Simulation summary

Calculations on InGaSSe [P6₃mc, No. 186] with HSE06+D3(BJ) yield a calculated band gap of 1.49 eV.
With rev-vdW-DF2, we obtain for calcium palladium silicide (Ca₂Pd₂Si) [Immm, No. 71] a calculated band gap of 0.00 eV.
Calculations on TlBiSTe [R3m] with DFT (r2SCAN) yield a calculated band gap of 0.79 eV.
Calculations on FeCoAl2 [Fm-3m] (at 10 GPa) with MS2 yield a calculated band gap of 0.00 eV.
Calculations on zirconium ditelluride (ZrTe₂) [P2₁/m, No. 11] with HSEsol yield a calculated band gap of 0.25 eV.
With PBE0-1/3, we obtain for Sr2MgCrO6 [I4/m] a calculated band gap of 2.80 eV.
With hybrid DFT (HSE06), we obtain for Si₄C₃Ge [P-43m, No. 215] (-1.5% biaxial strain in the (001) plane) a calculated band gap of 0.00 eV.
Calculations on hafnium vanadium oxide (HfV₂O) [Cmmm, No. 65] with PBEsol+DMFT yield a calculated band gap of 0.00 eV.
With r2SCAN+SOC, we obtain for delta-tungsten carbide a calculated band gap of 0.00 eV. As measured, it has a band gap of 0 eV (a metal, no gap).
With hybrid DFT (HSE06), we obtain for NbWNiAl₃ intermetallic [R3m, No. 160] a calculated band gap of 0.00 eV.
Calculations on Ag8SF6 [R-3] with MS1 yield a calculated band gap of 0.18 eV.
Calculations on Hf₂Se₄I₃Br [P1, No. 1] with HSE06+D3(BJ) yield a calculated band gap of 1.92 eV.
With hybrid DFT (HSE06), we obtain for magnesium mercury zinc sulfide (Mg₂Hg₂ZnS₅) [R3m, No. 160] a calculated band gap of 1.80 eV.
Calculations on HfCoZn [Cmcm] (+1.5% uniaxial strain along [100]) with WC yield a calculated band gap of 0.00 eV.
Calculations on KZn₂BO₃Cl₂ [R32, No. 155] with PBE0 yield a calculated band gap of 6.28 eV. In experiments on it, the optical gap is 6.42 eV (UV absorption edge).
Calculations on Hf₂Sn intermetallic [Cmmm, No. 65] (+1% biaxial strain in the (100) plane) with hybrid DFT (HSE06) yield a calculated band gap of 0.00 eV.